First-principles data

When GaSb2P3 (I-4m2) (on the lattice of GaAl2P3) is calculated with DFT-PBE, the nearest-neighbor distance averaged over all atoms is 2.342 Å and the average distance from the Sb site to its 4 nearest neighbors is 2.486 Å.
When orthorhombic RuNbO₄ (Cmmm, orthorhombic) ((100) plane strained biaxially by +2.4%, remaining dimensions unchanged) is calculated with DFT-PBE, the average DOS within approximately ±0.2 eV of the Fermi level is 0.648 states/eV per atom, the near-EF spin polarization is -6.92 % and the highest spin moment of any atom is 0.100 μ_B.
When trigonal Cd₄Zn₂SeS₅ (P3m1, trigonal) is calculated with GLLB-SC, the average electron effective mass is 0.16 m0.
Measurements on C (Fd-3m) find a band gap of 5.47 eV (diamond). When cubic diamond (carbon) is calculated with GW (G0W0@PBE), the calculated E_gap is 5.53 eV.
We ran DFT-PBEsol on InGeSbTe4 (I-4m2) and found that its volume is 30.1 Å^3/atom.
When trigonal ZrSnS₃Se (P3m1, trigonal) (-3.6% (0001) biaxial strain) is calculated with PBE+D3(BJ), the strain energy is 30.17 meV per atom and the mean in-plane stress σ∥ (positive = tensile) is -5.832 GPa.
When B5P3As2 (Imm2) is calculated with DFT-PBEsol, the volume is 12.4 Å^3/atom.
We ran DFT-PBE on orthorhombic ordered Hf₀.₅Ti₀.₅Si (Cmmm, orthorhombic) and found that its E_form is -0.46 eV per atom.
We ran MACE-MPA-0+D3(BJ) (machine-learned potential) on monoclinic As₄O₃S₃ (C2, monoclinic) and found that its E_form is -0.68 eV per atom.
When Hf2NbTiO8 (P-42m) is calculated with DFT-PBEsol, the unit cell dimension a is 5.029 Å.
We ran DFT (LDA) on tetragonal ordered Hf₀.₂Zr₀.₈N (I4/m, tetragonal) (-0.5% axial strain in the [001] direction) and found that its volume is 11.5 Å^3/atom.
We ran DFT-PBE on orthorhombic CaMn₂O₃ (Cmmm, orthorhombic) (lattice fixed to that of SrMn₂O₃) and found that its magnetization M is 1.24 Bohr magnetons per atom.